MACE-MPA-0 (machine-learned potential) predicts that orthorhombic FeSe2 has a lowest Γ-point phonon frequency excluding acoustic modes (imaginary reported as negative) of 113.1 cm^-1.
SevenNet-0 (machine-learned potential) gives Ca2ScVO6 (I4/m) (+1% biaxial strain in the (001) plane) a V/N of 12 Å³ per atom.
rev-vdW-DF2 predicts that hexagonal PbZnS2 (P-6m2, no. 187) has a hole conductivity effective mass (directional harmonic mean) of 1.376 m0.
rev-vdW-DF2 predicts that trigonal Ge2Ga2O5 (P-3m1, no. 164) (at p = 1.5 GPa) has a volumetric change of -1.982 %.
PET-OMAD-S (machine-learned potential) predicts that zinc-blende AlP (F-43m, no. 216) (shear strain of +3.38% between the [110] and [001] directions) has a lowest Γ-point phonon frequency excluding acoustic modes (imaginary reported as negative) of 427.9 cm^-1.
As measured, Sr3Ti2O7 (I4/mmm) has a volume of 12.92 Å³/atom (diffraction). PBEsol gives n = 2 Ruddlesden–Popper Sr3Ti2O7 a V/N of 13 Å³ per atom.
LAK predicts that orthorhombic Hf2SiGeO8 (Imm2, no. 44) has a m_e* of 0.45 m0.
SevenNet-l3i5 (machine-learned potential) gives monoclinic NbMo2Se4 (C2/m, no. 12) a bulk modulus B of 71 GPa.
PBE gives monoclinic VNi3Si4 (Pm, no. 6) a D(E) averaged from about 0.2 eV below to about 0.2 eV above E_F of 0.447 states/eV per atom.
Experimentally, PbI2 (P-3m1) has a band gap of 2.55 eV (2H, series limit of Wannier exciton lines, optical absorption). rev-vdW-DF2 gives 2H-PbI2 (P-3m1, no. 164) a computed direct band gap of 2.123 eV.
PET-MAD-S 1.6 (machine-learned potential) gives tetragonal ordered W0.75Mo0.25O3 (P4/mmm, no. 123) (shear strain of +2.25% between the [100] and [001] directions) an energy relative to the unstrained structure of 1.368 meV atom⁻¹ and a stress in shear of 1.430 GPa.
revPBE gives tetragonal ordered CdS0.5Se0.5 (P4/mmm, no. 123) a V/N of 23 Å³ per atom.